## IrAg2CuAl4 (P3m1)
PBEsol results
volume: 16 Å³ per atom

## zinc tin oxide (Zn2SnO4) (I-42d)
LDA results
calculated band gap: 0.9 eV

## intermetallic LaCo4Al3 (R-3m)
PET-OMat-S (machine-learned potential) results
elastic constant C44: 16.00 GPa
Poisson's ratio (Hill average): 0.355

## yttrium scandium aluminum nitride (Y2ScAlN4) (R3m)
r2SCAN results
hole mass (harmonic mean over directions): 0.429 m_e

## Bi4SeTe5 (R-3m), -1.6% uniaxial strain along [1-100]
rVV10 results
remark: without LO-TO splitting
highest zone-center phonon frequency: 141 cm⁻¹

## Mg2Zn2S3Se (Pm), -0.8% uniaxial strain along [010]
r2SCAN results
remark: without LO-TO splitting
highest zone-center phonon frequency: 356 cm⁻¹

## hafnium zirconium boride (Hf3ZrB4) (Cm)
PBEsol results
longitudinal speed of sound in a polycrystal: 6.089 km/s
transverse speed of sound in a polycrystal: 3.786 km/s
elastic Debye temperature: 531.1 K

## Sc3As2S (Immm)
PET-OMAD-S (machine-learned potential) results
formation energy: -1.7 eV per atom

## cesium rubidium telluride (CsRbTe) (F-43m)
PBEsol results
volume: 54 Å³ per atom

## sodium rhodium oxide (NaRhO2) (R3m)
r2SCAN results
calculated band gap: 1.6 eV
experiment: NaRhO2 (R-3m): band gap 1.8 eV (298 K, UV-vis diffuse reflectance)

## strontium lead selenide (SrPbSe2) (P4/mmm)
PBEsol results
mean electron effective mass: 0.13 electron masses

## magnesium zinc oxide (MgZnO2) (Cmmm)
rMGGAC results
calculated smallest direct gap: 2.699 eV
experiment: MgZnO2 (alloy, P63mc): band gap 4.5 eV (film)

## NaKTeBr2Cl4 (C2)
DD-r²SCANH results
calculated band gap: 4.7 eV

## Ca2AlTaO6 (Fm-3m)
PBEsol results
Poisson's ratio (Hill average): 0.256
longitudinal speed of sound in a polycrystal: 7.671 km/s
transverse speed of sound in a polycrystal: 4.394 km/s
elastic Debye temperature: 648.8 K

## sodium mercury oxide (Na2HgO2) (I4/mmm)
PBEsol results
lowest optical phonon at the zone centre (negative if imaginary): 103.9 cm⁻¹
mean lattice thermal conductivity at 300 K: 5.175 W/(m K)
lattice thermal conductivity across the c axis at 300 K: 4.452 W/(m K)
lattice thermal conductivity along the c axis at 300 K: 6.620 W/(m K)
mean lattice thermal conductivity at 300 K with a single isotope of each element: 5.207 W/(m K)

## DyTi2Co2 (I4/mmm), +1.5% uniaxial strain along [100]
r2SCAN results
volume: 17 Å³ per atom

## Al2Ga4HgAgY2 (C222)
PET-OMat-S (machine-learned potential) results
transverse speed of sound in a polycrystal: 2.211 km/s
elastic Debye temperature: 271.6 K

## NaCl-type BaPo
r²SCAN+D4 results
volume: 46 Å³ per atom

## intermetallic SrCaPdGa (Amm2)
PBEsol results
formation energy: -0.5 eV per atom

## SrHN (I4mm)
WC results
volume: 14 Å³ per atom

## calcium gallium sulfide (Ca2Ga2S5) (P-3m1)
HSE06+D3 results
density: 3.080 g/cm³
mean distance to the nearest neighbour: 2.416 Å
lattice constant a: 3.844 Å
lattice constant c: 16.00 Å
mean distance from the Ca site to its 6 nearest neighbours: 2.760 Å

## Zn2Pt5Cu (I4/mmm)
PBEsol results
remark: without LO-TO splitting
highest zone-center phonon frequency: 226 cm⁻¹

## NaYSTe (R3m)
r2SCAN results
calculated smallest direct gap: 2.541 eV

## scandium silicide (ScSi2) (Cmcm)
SCAN+rVV10 results
calculated band gap: 0.0 eV